HgBi3 [Pm-3m]
functional: MACE-MPA-0 (machine-learned potential)
remark: without LO-TO splitting
maximum zone-center phonon frequency (no LO-TO splitting): 48 cm^-1

Ga2AlSbAs2 [P3m1]
functional: WC
atomic volume: 25.4 A^3/atom

Sc6BiSb [P-6m2]
functional: rSCAN
density of states N(E) averaged over approximately EF ± 0.2 eV: 1.269 states/eV per atom

Ga3PSb2 [I-4m2]
functional: SevenNet-0 (machine-learned potential)
lowest zone-centre optic mode frequency (negative when imaginary): 46.91 cm^-1

YSbI6 [R3]
functional: PET-MAD-S 1.6+D3(BJ) (machine-learned potential)
lowest zone-centre optic mode frequency (negative when imaginary): 37.59 cm^-1

ordered Sn0.1Si0.4Ge0.5 [Cm], (010)-plane biaxial strain: +2.4%
functional: GFN1-xTB (tight binding)
computed electronic band gap: 0.19 eV

ordered MnS0.5Se0.5 [P-6m2], +1% uniaxial strain parallel to [1-100]
functional: GGA-PBEsol
mean Fermi velocity ⟨vF⟩: 3.061 10⁵ m/s
maximum local spin moment: 3.670 Bohr magnetons
ΔE vs. the undeformed cell: 0.193 meV/atom
longitudinal stress in uniaxial tension (+) or compression (−): 0.735 GPa

AlB2N3 [Cmc21], at 16 GPa
functional: GGA-PBE
computed electronic band gap: 4.11 eV

ordered PtS0.25SeTe0.75 [Pm], shear strain of +2.4% between the [010] and [001] directions
functional: r2SCAN+D3(BJ)
remark: doubtful
density of states N(E) averaged over approximately EF ± 0.4 eV: 0.257 states/eV per atom

2H-MoTe2 [P63/mmc]
functional: rVV10
remark: without LO-TO splitting
maximum zone-center phonon frequency (no LO-TO splitting): 273 cm^-1
expt.: highest zone-centre phonon 290 cm⁻¹ (micro-Raman)

zinc-blende SiC
functional: GGA-PBE
computed direct gap Eg,dir: 4.546 eV
expt.: smallest direct gap 6.0 eV (cubic, 300 K)

Cs2RbAsBr6 [Fm-3m]
functional: r²SCAN
average electron effective mass: 0.52 m_0

BaSnSe2Te, 2D form
functional: LDA (VWN)
computed electronic band gap: 0.00 eV

ordered Sr0.5Ca1.5ZnN2 [Amm2]
functional: r²SCAN
remark: doubtful
hole effective mass mh* harmonically averaged over directions: 0.814 m_0

CdMg5Te6 [C2], +2% uniaxial strain along [010], other dimensions held
functional: LDA
hole effective mass mh* harmonically averaged over directions: 0.571 m_0
ΔE vs. the undeformed cell: 2.489 meV/atom
longitudinal stress in uniaxial tension (+) or compression (−): 1.515 GPa

ordered In0.5Ga0.5N [P3m1]
functional: SevenNet-l3i5 (machine-learned potential)
formation energy per atom: -0.16 eV per atom

SrPbTi2O6 [P4/mmm]
functional: HSE
computed electronic band gap: 3.23 eV
expt.: Pb0.5Sr0.5TiO3 (alloy): optical gap 3.55 eV (film)

CdI2-type PdTe2
functional: GGA-PBEsol
lowest zone-centre optic mode frequency (negative when imaginary): 81.31 cm^-1

SnGe7Si4 [P3m1]
functional: GGA-PBEsol
formation energy per atom: 0.07 eV per atom

CaCdZnSe3 [P3m1]
functional: HSE06@PBE
computed electronic band gap: 1.84 eV

WNi [P4/mmm]
functional: PET-OMat-S (machine-learned potential)
bulk modulus: 242 GPa

ordered W0.5Mo0.5Al5 [P312]
functional: PET-OMAD-S (machine-learned potential)
stiffness matrix element C44: 103.2 GPa

W3O8 [Cmmm], -0.75% biaxial strain in the (001) plane
functional: GGA-PBE
a-axis lattice constant: 6.494 Å
lattice parameter b: 10.21 Å
cell parameter along the c axis: 3.815 Å
ρ: 8.919 g/cm^3
average nearest-neighbor distance: 1.914 Å
shortest center-to-vertex distance in the W coordination polyhedron: 1.892 Å

HfTiCoSi2 [I-4m2]
functional: SCAN
computed electronic band gap: 0.00 eV

Sn2GeSe6 [P-31m], (0001)-plane biaxial strain: +2.4%
functional: r2SCAN+D3(BJ)
lowest zone-centre optic mode frequency (negative when imaginary): 59.57 cm^-1

NiCr2Se4 [Fd-3m], +1.5% [001] uniaxial strain, lateral dimensions fixed
functional: GGA-PBE
remark: doubtful
magnetization M: 0.63 Bohr magnetons per atom

SnSe, sheet
functional: LDA
computed electronic band gap: 0.67 eV

InGaAlSb3 [P3m1]
functional: GGA-PBE
formation energy per atom: -0.13 eV per atom

Li2AuCl3 [P-3m1]
functional: HSE
computed direct gap Eg,dir: 3.398 eV

Co3Ni4Fe [P2/m]
functional: GGA-PBE
atomic volume: 11.0 A^3/atom

ZrP2 [Pnma], +1% uniaxial strain parallel to [010]
functional: GGA-PBE
density of states N(E) averaged over approximately EF ± 0.4 eV: 0.175 states/eV per atom
ΔE vs. the undeformed cell: 1.019 meV/atom
longitudinal stress in uniaxial tension (+) or compression (−): 1.931 GPa

NbP [P6_3/mmc], B4-type starting model
functional: GGA-PBE
atomic volume: 19.4 A^3/atom